Within GGA-PBEsol, SnGeSi$_2$O$_8$ in Immm, orthorhombic (pressurized to 6 GPa) is found to have a volume of 9 Å³/atom.
Within SevenNet-l3i5 (machine-learned potential), Sn$_2$ZrTiO$_6$ in P4/mmm, tetragonal is found to have a volume of 14 Å³/atom.
Experimentally, WN (P-6m2) has a volume of 10.23 Å³/atom (diffraction). WN in P6$_3$mc, hexagonal was studied in r2SCAN meta-GGA, where its volume equals 12 Å³/atom.
Within GGA-PBEsol, ZrTiS$_4$ in P-4m2, tetragonal (pressurized to 2 GPa) is found to have a volume of 18 Å³/atom.